* gallium(III) arsenate (Cmmm, #65): hybrid DFT (HSE06) theoretical minimum direct band gap 2.818 eV
* osmium diphosphide (Pnnm, #58), on the lattice of OsAs2: LAK theoretical minimum direct band gap 1.082 eV
* Zn5Mg2S7 (R3m, #160): hybrid DFT (HSE06) theoretical minimum direct band gap 3.430 eV
* ZnCdMg2Te4 (P-4m2, #115), +2% biaxial strain in the (110) plane: hybrid DFT (HSE06) theoretical minimum direct band gap 2.252 eV
* Sn2LaLiO6 (R3, #146): ωB97X theoretical minimum direct band gap 9.219 eV
* Sn3S2Se4 (P3m1, #156), +0.5% uniaxial strain along [0001]: DD-RSH-CAM theoretical minimum direct band gap 1.879 eV
* Ta2O5 (C2/m), at 3 GPa: MS2 theoretical minimum direct band gap 2.290 eV [measured: Ta2O5 (Amm2) at ambient pressure: band gap = 4.0 eV (powder, diffuse reflectance)]
* PbHfO4 (Pmmm, #47), on the lattice of HfSnO4: DSH theoretical minimum direct band gap 3.542 eV
* tungstenite (tungsten(IV) sulfide) (P6_3/mmc, #194), +2% uniaxial strain along [11-20]: LC-ωPBE theoretical minimum direct band gap 5.900 eV [measured: unstrained WS2 (P63/mmc): smallest direct gap = 2.0 eV (300 K, A exciton transition energy, exciton binding not added)]
* CdBaO2 (P3_121, #152): DFT (PBEsol) theoretical minimum direct band gap 1.692 eV
* yttrium indate (Pnma, #62), +1.5% biaxial strain in the (001) plane: r²SCAN+D3(BJ)-ATM theoretical minimum direct band gap 3.355 eV
* SnCdCu2SeTe3 (Cm, #8), -1.5% uniaxial strain along [010]: HISS theoretical minimum direct band gap 1.113 eV, strain energy E_s 1.315 meV atom⁻¹, uniaxial stress σ (positive in tension) -0.973 GPa
* Ga2In2YN5 (Imm2, #44): B1WC theoretical minimum direct band gap 1.656 eV
* PoGa2S4 (I4/m, #87): hybrid DFT (HSE06) theoretical minimum direct band gap 2.896 eV
* ordered PbS0.5Te0.5 (R-3m, #166), at 2 GPa: r²SCAN+rVV10 theoretical minimum direct band gap 0.705 eV
* orthorhombic barium silicide, +0.5% uniaxial strain along [001]: DD-r²SCANH theoretical minimum direct band gap 1.572 eV [measured: BaSi2 (Pnma): smallest direct gap = 1.39 eV (film, 500 nm, 295 K, direct absorption edge from photocurrent spectrum)]
* cubic strontium difluoride, +1.5% shear strain between [001] and [110]: WC theoretical minimum direct band gap 7.037 eV
* BiMgO3 (R-3, #148), -2% biaxial strain in the (10-10) plane: DFT-LDA theoretical minimum direct band gap 0.983 eV
* ordered In0.5Ga0.5N (P3m1, #156), -1% uniaxial strain along [0001]: hybrid DFT (HSE06) theoretical minimum direct band gap 1.532 eV, strain energy E_s 1.181 meV atom⁻¹, uniaxial stress σ (positive in tension) -2.752 GPa [measured: In0.5Ga0.5N (alloy, wurtzite, P63mc): band gap = 1.75 eV (film, 295 K, optical absorption)]
* GaSiCN (P3m1, #156), on the lattice of AlSiCN: hybrid DFT (HSE06) theoretical minimum direct band gap 4.481 eV
* AlGaB2N4 (Pm, #6), -1.5% biaxial strain in the (010) plane: r²SCAN-L theoretical minimum direct band gap 4.380 eV
* SnPb3Se2Te2 (R3m, #160): hybrid DFT (HSE06) theoretical minimum direct band gap 0.591 eV
* Cu6S2Se (I4/mmm, #139): HISS theoretical minimum direct band gap 0.716 eV, hole effective mass m_h* harmonically averaged over directions 0.230 m_0
* strontium dioxide (C2/c, #15), at 5 GPa: hybrid DFT (HSE06) theoretical minimum direct band gap 4.624 eV
* In4YAs5 (I-4m2, #119): HISS theoretical minimum direct band gap 1.178 eV
* ScK2RbCl6 (R-3, #148), +1% uniaxial strain along [11-20]: DFT (r2SCAN) theoretical minimum direct band gap 4.682 eV
* calcium dioxide (Pna2_1, #33), -2% biaxial strain in the (001) plane: r²SCAN+D3(BJ)-ATM theoretical minimum direct band gap 4.253 eV
* K2GeCl6 (I4/m, #87): hybrid DFT (HSE06) theoretical minimum direct band gap 3.349 eV
* GaS (R-3m), -1.5% uniaxial strain along [0001], other dimensions held: rev-vdW-DF2 theoretical minimum direct band gap 1.296 eV [measured: GaS (3-layer polytype, R-3m): band gap = 2.55 eV (film, room-temperature photoluminescence)]
* Al4BAs5 (R3m, #160), on the lattice of Al4BP5: DFT-LDA theoretical minimum direct band gap 0.791 eV
* ordered Cs0.5K1.5S (P-4m2, #115): GAM theoretical minimum direct band gap 1.952 eV
* Ga2InScN4 (P3m1, #156): DD-PBE0 theoretical minimum direct band gap 2.301 eV